First-principles data

Within PBE, In2WO6 (P42/mnm) (-2% biaxial strain in the (001) plane) (remark: without LO-TO splitting) is found to have a top optical phonon of 826 cm⁻¹. Mg2SiGeO6 (R3) was studied in PBE (remark: without LO-TO splitting), where its top optical phonon equals 745 cm⁻¹. ZrSiC2 (P63mc) was studied in PBEsol (remark: without LO-TO splitting), where its top optical phonon equals 822 cm⁻¹. 3C-gallium(III) phosphide (biaxial ε_∥ = -1%, (110) plane) was studied in PW91 (remark: without LO-TO splitting), where its top optical phonon equals 362 cm⁻¹. Measurements on unstrained GaP (F-43m) find a highest zone-centre phonon of 364.2 cm⁻¹ (far-infrared ellipsometry). Within PBEsol, CaZnO2 (P-4m2) (biaxial ε_∥ = +1.5%, (001) plane) (remark: without LO-TO splitting) is found to have a top optical phonon of 468 cm⁻¹. copper monoselenide (P4/nmm) (biaxial ε_∥ = +1.6%, (001) plane) was studied in LDA (remark: without LO-TO splitting), where its top optical phonon equals 243 cm⁻¹. Measurements on unstrained CuSe (hexagonal CuSe, P63/mmc) find a highest zone-centre phonon of 262 cm⁻¹ (powder, micro-Raman spectroscopy). Within PBEsol, thortveitite-type calcium pyroarsenate (C2/m) (remark: without LO-TO splitting) is found to have a top optical phonon of 907 cm⁻¹. K5AgS3 (P-62m) (+1.5% biaxial strain in the (0001) plane) was studied in PBEsol (remark: without LO-TO splitting), where its top optical phonon equals 249 cm⁻¹.